Calculated properties

Compound & Symmetry & System & Method & Remark & Theoretical smallest direct gap [eV] & expt. \\
\hline
AgLiO6Ta2 & R3, #146 & -3% isotropic strain within the (0001) plane & HSE06@PBE & - & 4.155 & - \\
anatase HfO2 & I4_1/amd, #141 & (001) biaxial strain, ε∥ = -3%, ε⊥ = 0 & GW (G0W0@PBE) & - & 6.898 & unstrained HfO2 (phase not stated): smallest direct gap 5.9 eV \\
rock-salt InN & Fm-3m & on the lattice of ZrN & rSCAN & - & 1.956 & unstrained InN (P63mc): band gap 0.7 eV (approximate) \\
As2CdSrZn & P3m1, #156 & - & HSE06 & - & 0.961 & - \\
cubic perovskite CaO3Ti & - & at 8 GPa & r²SCAN & - & 2.876 & CaO3Ti (orthorhombic perovskite, Pnma) at ambient pressure: smallest direct gap 3.5 eV (Gamma-Gamma, approximate) \\
cubic CdS & F-43m, #216 & -1.5% isotropic strain within the (001) plane & HSE06 & - & 1.819 & unstrained CdS (zincblende, F-43m): band gap 2.4 eV (300 K, direct) \\
Al2B2GaN5 & R3m, #160 & - & r2SCANh & - & 4.832 & - \\
CsLuS2 & R-3m, #166 & - & revPBE & - & 2.915 & - \\
MoSeTe & P6_3mc, #186 & -0.8% isotropic strain within the (0001) plane & PBEsol0 & - & 2.600 & - \\
SiGe & P-3m1 & - & HSE06 & - & 0.701 & - \\
rutile GeO2 & - & -1.2% strain applied along the [001] axis & rSCAN & - & 2.597 & unstrained GeO2 (rutile, P42/mnm): band gap 4.68 eV (10 K, optical absorption) \\
HfO4Zr & P-4m2, #115 & +1% isotropic strain within the (001) plane & GW (G0W0@PBEsol) & - & 5.872 & - \\
rock-salt BaO & - & - & HSE06@PBE & - & 3.516 & smallest direct gap 3.98 eV (NaCl type, single crystal, 2 K, direct gap at X point) \\
Mo4S5Te3 & Cm, #8 & -1% isotropic strain within the (100) plane & PBE+D3(BJ) & - & 0.891 & - \\
Au2BrCl & I4_1md, #109 & -3.6% isotropic strain within the (001) plane & PBEsol & - & 2.034 & - \\
Hf3TiO8 & P-4m2 & on the lattice of Hf3ZrO8 & HSE06 & - & 3.753 & - \\
AlN6Sc4Y & Pm, #6 & under +1.2% shear between [001] and [010] & PBEsol & doubtful: the gap is so narrow that the bands may be crossed or inverted & 0.089 & - \\
GeSi3 & P-4m2, #115 & -3% isotropic strain within the (001) plane & HSE06 & - & 1.396 & - \\
chalcostibite-type CuSbSe2 & - & (010) biaxial strain, ε∥ = -3%, ε⊥ = 0 & PBE & - & 0.652 & - \\
α-GaLiO2 & - & - & LDA & - & 4.168 & GaLiO2 (Pna21): band gap 5.2 eV \\
sillimanite (Al2O5Si) & - & - & PBEsol & - & 5.163 & band gap 9.1 eV (single crystal, XPS valence edge plus core-level electron energy loss onset) \\
AlAsPTl & R3m, #160 & - & HSE06@PBE & - & 0.783 & - \\
tetragonal O2Zr & - & -1% isotropic strain within the (001) plane & r²SCAN & - & 4.796 & O2Zr (tetragonal, P42/nmc): smallest direct gap 5.87 eV (film, nanostructure, 5 nm layers in Al2O3 nanolaminate, Al2O3 absorption subtracted, optical transmission and reflection) \\
cubic BaZrO3 & Pm-3m & - & GW (G0W0@PBEsol) & - & 4.940 & smallest direct gap 5.3 eV (cubic perovskite, Γ-Γ) \\